Task: estimate the PBEsol result for HfSi3C2Ge2 (P3m1).
Answer: density 6.052 g/cm³, mean distance to the nearest neighbour 2.104 Å, lattice constant a 3.183 Å, lattice constant c 13.51 Å and mean distance from the Hf site to its first shell of neighbours 2.212 Å

Task: estimate the PBEsol result for tetragonal ordered CsPbCl$_{1.5}$Br$_{1.5}$ (P4mm).
Answer: density 4.446 g/cm³, mean distance to the nearest neighbour 3.033 Å, lattice constant a 5.744 Å, lattice constant c 11.62 Å and mean distance from the Pb site to its 6 nearest neighbours 2.893 Å

Task: estimate the r2SCAN result for orthorhombic lanthanum oxide (La$_2$O$_3$) (Pbcn).
Answer: density 6.294 g/cm³, mean distance to the nearest neighbour 2.385 Å, lattice constant a 8.911 Å, lattice constant b 6.183 Å, lattice constant c 6.241 Å and mean distance from the La site to its 6 nearest neighbours 2.455 Å
In experiments on La2O3 (P-3m1), the density is 6500 kg/m³, or 6.5 g/cm³.

Q: What does PBEsol give for orthorhombic Cd-Nb compound Cd$_2$Nb (Fddd)?
A: The density is 8.589 g/cm³, the mean distance to the nearest neighbour is 2.756 Å, the lattice constant b is 8.652 Å, the lattice constant c is 21.68 Å and the mean distance from the Cd site to its 13 nearest neighbours is 3.159 Å.

Q: What does PBEsol give for hexagonal Ge (P6$_3$/mmc)?
A: The density is 6.528 g/cm³, the mean distance to the nearest neighbour is 2.932 Å, the lattice constant a is 2.932 Å, the lattice constant c is 9.929 Å and the mean distance from the Ge site to its 12 nearest neighbours is 2.968 Å.
When Ge (α, Fd-3m) is measured, the density is 5.32 g/cm³.

Q: What does PBEsol give for wurtzite InP (P6$_3$mc)?
A: The density is 4.791 g/cm³, the mean distance to the nearest neighbour is 2.539 Å, the lattice constant a is 4.143 Å, the lattice constant c is 6.800 Å and the mean distance from the P site to its 4 nearest neighbours is 2.541 Å.
Experimentally, InP (P63mc) has a = 4.142, c = 6.801 Å (nanostructure, X-ray diffraction). Experimentally, InP (cubic, F-43m) has a density of 4.81 g/cm³ (300 K).

Q: What does PBEsol give for rock-salt TiN (Fm-3m) (-0.8% uniaxial strain along [001])?
A: The density is 5.553 g/cm³, the mean distance to the nearest neighbour is 2.086 Å, the shortest distance from Ti to its first shell of neighbours is 2.086 Å, the longest distance from Ti to its first shell of neighbours is 2.106 Å and the mean transverse strain is 0.124 %.
In the lab, unstrained TiN (cubic (fcc), Fm-3m) shows a density of 5.4 g/cm³.

Q: What does rev-vdW-DF2 give for trigonal ZrSn$_2$S$_3$Se$_3$ (P3m1)?
A: The density is 5.050 g/cm³, the mean distance to the nearest neighbour is 2.650 Å, the lattice constant a is 3.744 Å, the lattice constant c is 17.92 Å and the mean distance from the Zr site to its 6 nearest neighbours is 2.693 Å.

Task: estimate the PBEsol result for tetragonal calcium copper phosphide (CaCu$_2$P$_2$) (I4/mmm).
Answer: density 5.006 g/cm³, mean distance to the nearest neighbour 2.467 Å, lattice constant a 3.962 Å, lattice constant c 9.683 Å and mean distance from the Ca site to its 16 nearest neighbours 3.078 Å

Q: What does LDA give for cubic yttrium ruthenium manganese oxide (Y$_2$RuMnO$_6$) (Fm$\bar{3}$m)?
A: The density is 6.673 g/cm³, the mean distance to the nearest neighbour is 2.008 Å, the lattice constant a is 7.535 Å and the mean distance from the Y site to its 12 nearest neighbours is 2.665 Å.

Q: What does PBE give for EuIr2Ge2 (I4/mmm)?
A: The density is 12.14 g/cm³, the mean distance to the nearest neighbour is 2.634 Å, the lattice constant a is 4.197 Å, the lattice constant c is 10.58 Å and the mean distance from the Ir site to its 4 nearest neighbours is 2.480 Å.
When it is measured, a = 4.172, c = 10.543 Å (CeAl2Ga2 type).

Q: What does PBE+D3(BJ) give for Al2CO (Ima2)?
A: The density is 2.994 g/cm³, the mean distance to the nearest neighbour is 1.907 Å, the lattice constant a is 6.334 Å, the lattice constant b is 6.263 Å and the lattice constant c is 9.167 Å.
As measured, Al2CO (wurtzite, P63mc) has a density of 3.09 g/cm³ (X-ray density).